{"formula": "SrAlSiH", "sg": "P3m1", "xc": "AFQMC on cohesion (against r2SCAN)", "ΔE_coh (AFQMC − DFT) [eV per atom]": -0.04}
{"formula": "orthorhombic ZrCl3", "sg": "Pmmn, No. 59", "xc": "r2SCAN+D4", "V/N [A^3/atom]": 25.6, "experimental value": "ZrCl3 (C2/m): volume = 40.84 Å³/atom (diffraction)"}